With r2SCAN, we obtain for ScV(BO<sub>3</sub>)<sub>2</sub> (space group No. 148) (temperature: 300) (remark: without scattering by spins) a phonon thermal conductivity κ<sub>ph</sub> in the direction where it is highest, from the Boltzmann equation with r2SCAN at room temperature of 20.43 W/mK, an isotopically pure average lattice thermal conductivity at room temperature (r2SCAN, BTE) of 19.82 W/mK, a phononic thermal conductivity κ<sub>ph</sub> parallel to the crystallographic a axis at room temperature from the BTE at the r2SCAN level of 20.43 W/mK, a b-axis lattice thermal conductivity at room temperature from the Boltzmann transport equation with r2SCAN of 20.43 W/mK and a c-axis lattice thermal conductivity at room temperature from the Boltzmann transport equation with r2SCAN of 18.11 W/mK.

Calculations on CsScBr<sub>4</sub> (space group No. 2) with r2SCAN yield a phonon thermal conductivity κ<sub>ph</sub> in the direction where it is highest, from the Boltzmann equation with r2SCAN at room temperature of 0.47 W/mK.

With r2SCAN, we obtain for Cs<sub>4</sub>GaAlBi<sub>4</sub> (space group No. 62) (temperature: 300) a phonon thermal conductivity κ<sub>ph</sub> in the direction where it is highest, from the Boltzmann equation with r2SCAN at room temperature of 0.26 W/mK, an isotopically pure average lattice thermal conductivity at room temperature (r2SCAN, BTE) of 0.23 W/mK, a four-phonon contribution to the total scattering rate of heat-carrying phonons at room temperature (BTE, r2SCAN) of 10.9 %, a phonon MFP at 50% of cumulative κ<sub>L</sub> at room temperature from the Boltzmann transport equation with r2SCAN of 14.5 nm, a phononic thermal conductivity κ<sub>ph</sub> parallel to the crystallographic a axis at room temperature from the BTE at the r2SCAN level of 0.24 W/mK and a b-axis lattice thermal conductivity at room temperature from the Boltzmann transport equation with r2SCAN of 0.26 W/mK.

With r2SCAN+rVV10, we obtain for Tl<sub>4</sub>Zr<sub>3</sub>Te<sub>8</sub> (space group No. 213) (temperature: 300) a phonon thermal conductivity κ<sub>ph</sub> in the direction where it is highest, from the Boltzmann equation with r2SCAN at room temperature of 0.42 W/mK, an isotopically pure average lattice thermal conductivity at room temperature (r2SCAN, BTE) of 0.42 W/mK, a four-phonon contribution to the total scattering rate of heat-carrying phonons at room temperature (BTE, r2SCAN) of 17.4 %, a phonon MFP at 50% of cumulative κ<sub>L</sub> at room temperature from the Boltzmann transport equation with r2SCAN of 16.6 nm, a phononic thermal conductivity κ<sub>ph</sub> parallel to the crystallographic a axis at room temperature from the BTE at the r2SCAN level of 0.42 W/mK and a b-axis lattice thermal conductivity at room temperature from the Boltzmann transport equation with r2SCAN of 0.42 W/mK.

With r2SCAN, we obtain for In2AsP (space group Pna21) a phonon thermal conductivity κ<sub>ph</sub> in the direction where it is highest, from the Boltzmann equation with r2SCAN at room temperature of 37.13 W/mK.

Calculations on ZnAl<sub>2</sub>SiN<sub>4</sub> (space group No. 31) (temperature: 300) with r2SCAN yield a phonon thermal conductivity κ<sub>ph</sub> in the direction where it is highest, from the Boltzmann equation with r2SCAN at room temperature of 77.17 W/mK, an isotopically pure average lattice thermal conductivity at room temperature (r2SCAN, BTE) of 72.45 W/mK, a four-phonon contribution to the total scattering rate of heat-carrying phonons at room temperature (BTE, r2SCAN) of 2.6 %, a phonon MFP at 50% of cumulative κ<sub>L</sub> at room temperature from the Boltzmann transport equation with r2SCAN of 616.2 nm, a phononic thermal conductivity κ<sub>ph</sub> parallel to the crystallographic a axis at room temperature from the BTE at the r2SCAN level of 71.20 W/mK and a b-axis lattice thermal conductivity at room temperature from the Boltzmann transport equation with r2SCAN of 61.23 W/mK.

Calculations on K<sub>2</sub>ZnV<sub>2</sub>O<sub>7</sub> (space group No. 113) (temperature: 300) with r2SCAN+rVV10 yield a phonon thermal conductivity κ<sub>ph</sub> in the direction where it is highest, from the Boltzmann equation with r2SCAN at room temperature of 1.22 W/mK, an isotopically pure average lattice thermal conductivity at room temperature (r2SCAN, BTE) of 1.04 W/mK, a four-phonon contribution to the total scattering rate of heat-carrying phonons at room temperature (BTE, r2SCAN) of 21.6 %, a phonon MFP at 50% of cumulative κ<sub>L</sub> at room temperature from the Boltzmann transport equation with r2SCAN of 10.7 nm, a phononic thermal conductivity κ<sub>ph</sub> parallel to the crystallographic a axis at room temperature from the BTE at the r2SCAN level of 1.22 W/mK and a b-axis lattice thermal conductivity at room temperature from the Boltzmann transport equation with r2SCAN of 1.22 W/mK.

Calculations on ordered Ga<sub>0.25</sub>Al<sub>0.75</sub>As (space group No. 215) (temperature: 300) with r2SCAN yield a phonon thermal conductivity κ<sub>ph</sub> in the direction where it is highest, from the Boltzmann equation with r2SCAN at room temperature of 48.48 W/mK, an isotopically pure average lattice thermal conductivity at room temperature (r2SCAN, BTE) of 49.27 W/mK, a four-phonon contribution to the total scattering rate of heat-carrying phonons at room temperature (BTE, r2SCAN) of 11.2 %, a phonon MFP at 50% of cumulative κ<sub>L</sub> at room temperature from the Boltzmann transport equation with r2SCAN of 293.0 nm, a phononic thermal conductivity κ<sub>ph</sub> parallel to the crystallographic a axis at room temperature from the BTE at the r2SCAN level of 48.48 W/mK and a b-axis lattice thermal conductivity at room temperature from the Boltzmann transport equation with r2SCAN of 48.48 W/mK.

Calculations on 2H-WS<sub>2</sub> (temperature: 300) with r2SCAN+rVV10 yield a phonon thermal conductivity κ<sub>ph</sub> in the direction where it is highest, from the Boltzmann equation with r2SCAN at room temperature of 194.21 W/mK, an isotopically pure average lattice thermal conductivity at room temperature (r2SCAN, BTE) of 172.97 W/mK, a four-phonon contribution to the total scattering rate of heat-carrying phonons at room temperature (BTE, r2SCAN) of 5.5 %, a phonon MFP at 50% of cumulative κ<sub>L</sub> at room temperature from the Boltzmann transport equation with r2SCAN of 350.8 nm, a phononic thermal conductivity κ<sub>ph</sub> parallel to the crystallographic a axis at room temperature from the BTE at the r2SCAN level of 194.21 W/mK and a b-axis lattice thermal conductivity at room temperature from the Boltzmann transport equation with r2SCAN of 194.21 W/mK. Measurements on WS2 (P63/mmc) find a thermal conductivity of 124 W/(m K) (in the basal plane, 295 K).

With r2SCAN+rVV10, we obtain for MgZnTeSe (space group R3m) a phonon thermal conductivity κ<sub>ph</sub> in the direction where it is highest, from the Boltzmann equation with r2SCAN at room temperature of 15.03 W/mK.

With r2SCAN+rVV10, we obtain for ordered Ge<sub>0.75</sub>Si<sub>0.25</sub>O<sub>2</sub> (space group No. 65) (temperature: 300) a phonon thermal conductivity κ<sub>ph</sub> in the direction where it is highest, from the Boltzmann equation with r2SCAN at room temperature of 49.76 W/mK, an isotopically pure average lattice thermal conductivity at room temperature (r2SCAN, BTE) of 43.04 W/mK, a four-phonon contribution to the total scattering rate of heat-carrying phonons at room temperature (BTE, r2SCAN) of 2.0 %, a phonon MFP at 50% of cumulative κ<sub>L</sub> at room temperature from the Boltzmann transport equation with r2SCAN of 72.5 nm, a phononic thermal conductivity κ<sub>ph</sub> parallel to the crystallographic a axis at room temperature from the BTE at the r2SCAN level of 34.91 W/mK and a b-axis lattice thermal conductivity at room temperature from the Boltzmann transport equation with r2SCAN of 38.33 W/mK.

Calculations on BaHfTe3 (space group Pnma) (temperature: 300) with r2SCAN+rVV10 yield a phonon thermal conductivity κ<sub>ph</sub> in the direction where it is highest, from the Boltzmann equation with r2SCAN at room temperature of 1.33 W/mK, an isotopically pure average lattice thermal conductivity at room temperature (r2SCAN, BTE) of 1.17 W/mK, a four-phonon contribution to the total scattering rate of heat-carrying phonons at room temperature (BTE, r2SCAN) of 8.1 %, a phonon MFP at 50% of cumulative κ<sub>L</sub> at room temperature from the Boltzmann transport equation with r2SCAN of 6.9 nm, a phononic thermal conductivity κ<sub>ph</sub> parallel to the crystallographic a axis at room temperature from the BTE at the r2SCAN level of 1.24 W/mK and a b-axis lattice thermal conductivity at room temperature from the Boltzmann transport equation with r2SCAN of 1.33 W/mK.

Calculations on NiAs-type VTe (temperature: 300) with r2SCAN (remark: without scattering by spins) yield a phonon thermal conductivity κ<sub>ph</sub> in the direction where it is highest, from the Boltzmann equation with r2SCAN at room temperature of 11.59 W/mK, an isotopically pure average lattice thermal conductivity at room temperature (r2SCAN, BTE) of 11.78 W/mK, a phononic thermal conductivity κ<sub>ph</sub> parallel to the crystallographic a axis at room temperature from the BTE at the r2SCAN level of 10.96 W/mK, a b-axis lattice thermal conductivity at room temperature from the Boltzmann transport equation with r2SCAN of 10.96 W/mK and a c-axis lattice thermal conductivity at room temperature from the Boltzmann transport equation with r2SCAN of 11.59 W/mK.

Calculations on AlSbTe (space group No. 62) (temperature: 300) with r2SCAN yield a phonon thermal conductivity κ<sub>ph</sub> in the direction where it is highest, from the Boltzmann equation with r2SCAN at room temperature of 11.62 W/mK, an isotopically pure average lattice thermal conductivity at room temperature (r2SCAN, BTE) of 6.41 W/mK, a four-phonon contribution to the total scattering rate of heat-carrying phonons at room temperature (BTE, r2SCAN) of 9.0 %, a phonon MFP at 50% of cumulative κ<sub>L</sub> at room temperature from the Boltzmann transport equation with r2SCAN of 45.3 nm, a phononic thermal conductivity κ<sub>ph</sub> parallel to the crystallographic a axis at room temperature from the BTE at the r2SCAN level of 4.25 W/mK and a b-axis lattice thermal conductivity at room temperature from the Boltzmann transport equation with r2SCAN of 11.62 W/mK.

Calculations on MgBeSe<sub>2</sub> (space group No. 115) (temperature: 300) with r2SCAN+rVV10 yield a phonon thermal conductivity κ<sub>ph</sub> in the direction where it is highest, from the Boltzmann equation with r2SCAN at room temperature of 27.63 W/mK, an isotopically pure average lattice thermal conductivity at room temperature (r2SCAN, BTE) of 27.82 W/mK, a four-phonon contribution to the total scattering rate of heat-carrying phonons at room temperature (BTE, r2SCAN) of 8.0 %, a phonon MFP at 50% of cumulative κ<sub>L</sub> at room temperature from the Boltzmann transport equation with r2SCAN of 87.5 nm, a phononic thermal conductivity κ<sub>ph</sub> parallel to the crystallographic a axis at room temperature from the BTE at the r2SCAN level of 27.63 W/mK and a b-axis lattice thermal conductivity at room temperature from the Boltzmann transport equation with r2SCAN of 27.63 W/mK.

Calculations on GaAl3Sb4 (space group P-43m) (temperature: 300) with r2SCAN+rVV10 yield a phonon thermal conductivity κ<sub>ph</sub> in the direction where it is highest, from the Boltzmann equation with r2SCAN at room temperature of 40.93 W/mK, an isotopically pure average lattice thermal conductivity at room temperature (r2SCAN, BTE) of 41.82 W/mK, a four-phonon contribution to the total scattering rate of heat-carrying phonons at room temperature (BTE, r2SCAN) of 17.5 %, a phonon MFP at 50% of cumulative κ<sub>L</sub> at room temperature from the Boltzmann transport equation with r2SCAN of 744.7 nm, a phononic thermal conductivity κ<sub>ph</sub> parallel to the crystallographic a axis at room temperature from the BTE at the r2SCAN level of 40.93 W/mK and a b-axis lattice thermal conductivity at room temperature from the Boltzmann transport equation with r2SCAN of 40.93 W/mK.

With r2SCAN, we obtain for sapphire (Al<sub>2</sub>O<sub>3</sub>) (temperature: 300) a phonon thermal conductivity κ<sub>ph</sub> in the direction where it is highest, from the Boltzmann equation with r2SCAN at room temperature of 38.81 W/mK, an isotopically pure average lattice thermal conductivity at room temperature (r2SCAN, BTE) of 36.55 W/mK, a four-phonon contribution to the total scattering rate of heat-carrying phonons at room temperature (BTE, r2SCAN) of 3.2 %, a phonon MFP at 50% of cumulative κ<sub>L</sub> at room temperature from the Boltzmann transport equation with r2SCAN of 51.5 nm, a phononic thermal conductivity κ<sub>ph</sub> parallel to the crystallographic a axis at room temperature from the BTE at the r2SCAN level of 35.33 W/mK and a b-axis lattice thermal conductivity at room temperature from the Boltzmann transport equation with r2SCAN of 35.33 W/mK. Measurements on it find a thermal conductivity of 0.3 W/(cm K), or 30 W/(m K) (corundum, in the basal plane, 298 K).

With r2SCAN+rVV10, we obtain for sphalerite-type CdTe (temperature: 300) a phonon thermal conductivity κ<sub>ph</sub> in the direction where it is highest, from the Boltzmann equation with r2SCAN at room temperature of 5.49 W/mK, an isotopically pure average lattice thermal conductivity at room temperature (r2SCAN, BTE) of 5.62 W/mK, a four-phonon contribution to the total scattering rate of heat-carrying phonons at room temperature (BTE, r2SCAN) of 36.1 %, a phonon MFP at 50% of cumulative κ<sub>L</sub> at room temperature from the Boltzmann transport equation with r2SCAN of 154.8 nm, a phononic thermal conductivity κ<sub>ph</sub> parallel to the crystallographic a axis at room temperature from the BTE at the r2SCAN level of 5.49 W/mK and a b-axis lattice thermal conductivity at room temperature from the Boltzmann transport equation with r2SCAN of 5.49 W/mK. In experiments on CdTe (F-43m), the thermal conductivity is 0.06 W/(cm K) (300 K).

Calculations on LaTaO4 (space group P21/c) (temperature: 300) with r2SCAN yield a phonon thermal conductivity κ<sub>ph</sub> in the direction where it is highest, from the Boltzmann equation with r2SCAN at room temperature of 3.19 W/mK, an isotopically pure average lattice thermal conductivity at room temperature (r2SCAN, BTE) of 2.20 W/mK, a four-phonon contribution to the total scattering rate of heat-carrying phonons at room temperature (BTE, r2SCAN) of 6.8 %, a phonon MFP at 50% of cumulative κ<sub>L</sub> at room temperature from the Boltzmann transport equation with r2SCAN of 13.4 nm, a phononic thermal conductivity κ<sub>ph</sub> parallel to the crystallographic a axis at room temperature from the BTE at the r2SCAN level of 1.35 W/mK and a b-axis lattice thermal conductivity at room temperature from the Boltzmann transport equation with r2SCAN of 2.11 W/mK.

Calculations on delafossite LaCuO2 (space group R-3m) (temperature: 300) with r2SCAN yield a phonon thermal conductivity κ<sub>ph</sub> in the direction where it is highest, from the Boltzmann equation with r2SCAN at room temperature of 20.30 W/mK, an isotopically pure average lattice thermal conductivity at room temperature (r2SCAN, BTE) of 15.16 W/mK, a four-phonon contribution to the total scattering rate of heat-carrying phonons at room temperature (BTE, r2SCAN) of 17.7 %, a phonon MFP at 50% of cumulative κ<sub>L</sub> at room temperature from the Boltzmann transport equation with r2SCAN of 180.0 nm, a phononic thermal conductivity κ<sub>ph</sub> parallel to the crystallographic a axis at room temperature from the BTE at the r2SCAN level of 12.51 W/mK and a b-axis lattice thermal conductivity at room temperature from the Boltzmann transport equation with r2SCAN of 12.51 W/mK.

Calculations on Cu<sub>2</sub>GeO<sub>3</sub> (space group No. 15) (temperature: 300) with r2SCAN yield a phonon thermal conductivity κ<sub>ph</sub> in the direction where it is highest, from the Boltzmann equation with r2SCAN at room temperature of 11.34 W/mK, an isotopically pure average lattice thermal conductivity at room temperature (r2SCAN, BTE) of 8.73 W/mK, a four-phonon contribution to the total scattering rate of heat-carrying phonons at room temperature (BTE, r2SCAN) of 14.1 %, a phonon MFP at 50% of cumulative κ<sub>L</sub> at room temperature from the Boltzmann transport equation with r2SCAN of 51.6 nm, a phononic thermal conductivity κ<sub>ph</sub> parallel to the crystallographic a axis at room temperature from the BTE at the r2SCAN level of 10.75 W/mK and a b-axis lattice thermal conductivity at room temperature from the Boltzmann transport equation with r2SCAN of 9.52 W/mK.

With r2SCAN+rVV10, we obtain for MgSnN2 (space group Pna21) a phonon thermal conductivity κ<sub>ph</sub> in the direction where it is highest, from the Boltzmann equation with r2SCAN at room temperature of 49.32 W/mK and a Δκ<sub>L</sub>/κ<sub>L</sub> from natural to isotopically pure composition (r2SCAN+vdW, 300 K) of 11.0 %.

With r2SCAN+rVV10, we obtain for TlInSe<sub>2</sub> (space group No. 166) a phonon thermal conductivity κ<sub>ph</sub> in the direction where it is highest, from the Boltzmann equation with r2SCAN at room temperature of 1.16 W/mK.

Calculations on orthorhombic perovskite SmScO<sub>3</sub> with r2SCAN yield a phonon thermal conductivity κ<sub>ph</sub> in the direction where it is highest, from the Boltzmann equation with r2SCAN at room temperature of 4.94 W/mK.

Calculations on BaSrBiI (space group R3m) (temperature: 300) with r2SCAN+rVV10 yield a phonon thermal conductivity κ<sub>ph</sub> in the direction where it is highest, from the Boltzmann equation with r2SCAN at room temperature of 1.17 W/mK, an isotopically pure average lattice thermal conductivity at room temperature (r2SCAN, BTE) of 1.04 W/mK, a four-phonon contribution to the total scattering rate of heat-carrying phonons at room temperature (BTE, r2SCAN) of 14.9 %, a phonon MFP at 50% of cumulative κ<sub>L</sub> at room temperature from the Boltzmann transport equation with r2SCAN of 16.0 nm, a phononic thermal conductivity κ<sub>ph</sub> parallel to the crystallographic a axis at room temperature from the BTE at the r2SCAN level of 1.17 W/mK and a b-axis lattice thermal conductivity at room temperature from the Boltzmann transport equation with r2SCAN of 1.17 W/mK.

With r2SCAN, we obtain for Ti<sub>2</sub>Ni<sub>2</sub>GeSi (space group No. 115) (temperature: 300) a phonon thermal conductivity κ<sub>ph</sub> in the direction where it is highest, from the Boltzmann equation with r2SCAN at room temperature of 25.41 W/mK, an isotopically pure average lattice thermal conductivity at room temperature (r2SCAN, BTE) of 27.98 W/mK, a four-phonon contribution to the total scattering rate of heat-carrying phonons at room temperature (BTE, r2SCAN) of 3.1 %, a phonon MFP at 50% of cumulative κ<sub>L</sub> at room temperature from the Boltzmann transport equation with r2SCAN of 55.7 nm, a phononic thermal conductivity κ<sub>ph</sub> parallel to the crystallographic a axis at room temperature from the BTE at the r2SCAN level of 25.41 W/mK and a b-axis lattice thermal conductivity at room temperature from the Boltzmann transport equation with r2SCAN of 25.41 W/mK.

Calculations on BiCuSe<sub>2</sub> (space group No. 62) (temperature: 300) with r2SCAN+rVV10 yield a phonon thermal conductivity κ<sub>ph</sub> in the direction where it is highest, from the Boltzmann equation with r2SCAN at room temperature of 2.25 W/mK, an isotopically pure average lattice thermal conductivity at room temperature (r2SCAN, BTE) of 1.54 W/mK, a four-phonon contribution to the total scattering rate of heat-carrying phonons at room temperature (BTE, r2SCAN) of 16.8 %, a phonon MFP at 50% of cumulative κ<sub>L</sub> at room temperature from the Boltzmann transport equation with r2SCAN of 48.7 nm, a phononic thermal conductivity κ<sub>ph</sub> parallel to the crystallographic a axis at room temperature from the BTE at the r2SCAN level of 1.55 W/mK and a b-axis lattice thermal conductivity at room temperature from the Boltzmann transport equation with r2SCAN of 2.25 W/mK.

Calculations on IrPTe (space group No. 61) with r2SCAN yield a phonon thermal conductivity κ<sub>ph</sub> in the direction where it is highest, from the Boltzmann equation with r2SCAN at room temperature of 29.72 W/mK.

Calculations on IrSiS (space group No. 14) (temperature: 300) with r2SCAN+rVV10 yield a phonon thermal conductivity κ<sub>ph</sub> in the direction where it is highest, from the Boltzmann equation with r2SCAN at room temperature of 36.94 W/mK, an isotopically pure average lattice thermal conductivity at room temperature (r2SCAN, BTE) of 34.06 W/mK, a four-phonon contribution to the total scattering rate of heat-carrying phonons at room temperature (BTE, r2SCAN) of 2.0 %, a phonon MFP at 50% of cumulative κ<sub>L</sub> at room temperature from the Boltzmann transport equation with r2SCAN of 219.3 nm, a phononic thermal conductivity κ<sub>ph</sub> parallel to the crystallographic a axis at room temperature from the BTE at the r2SCAN level of 30.23 W/mK and a b-axis lattice thermal conductivity at room temperature from the Boltzmann transport equation with r2SCAN of 36.94 W/mK.

Calculations on Si<sub>2</sub>Te<sub>3</sub> (space group No. 5) (temperature: 300) with r2SCAN+rVV10 yield a phonon thermal conductivity κ<sub>ph</sub> in the direction where it is highest, from the Boltzmann equation with r2SCAN at room temperature of 1.11 W/mK, an isotopically pure average lattice thermal conductivity at room temperature (r2SCAN, BTE) of 0.90 W/mK, a four-phonon contribution to the total scattering rate of heat-carrying phonons at room temperature (BTE, r2SCAN) of 20.2 %, a phonon MFP at 50% of cumulative κ<sub>L</sub> at room temperature from the Boltzmann transport equation with r2SCAN of 38.6 nm, a phononic thermal conductivity κ<sub>ph</sub> parallel to the crystallographic a axis at room temperature from the BTE at the r2SCAN level of 1.01 W/mK and a b-axis lattice thermal conductivity at room temperature from the Boltzmann transport equation with r2SCAN of 1.11 W/mK.

Calculations on MgNb<sub>2</sub>O<sub>4</sub> (space group No. 58) (temperature: 300) with r2SCAN yield a phonon thermal conductivity κ<sub>ph</sub> in the direction where it is highest, from the Boltzmann equation with r2SCAN at room temperature of 45.48 W/mK, an isotopically pure average lattice thermal conductivity at room temperature (r2SCAN, BTE) of 30.19 W/mK, a four-phonon contribution to the total scattering rate of heat-carrying phonons at room temperature (BTE, r2SCAN) of 3.1 %, a phonon MFP at 50% of cumulative κ<sub>L</sub> at room temperature from the Boltzmann transport equation with r2SCAN of 40.8 nm, a phononic thermal conductivity κ<sub>ph</sub> parallel to the crystallographic a axis at room temperature from the BTE at the r2SCAN level of 33.23 W/mK and a b-axis lattice thermal conductivity at room temperature from the Boltzmann transport equation with r2SCAN of 10.26 W/mK.

Calculations on Li<sub>2</sub>BaSiS<sub>4</sub> (space group No. 121) with r2SCAN yield a phonon thermal conductivity κ<sub>ph</sub> in the direction where it is highest, from the Boltzmann equation with r2SCAN at room temperature of 3.28 W/mK.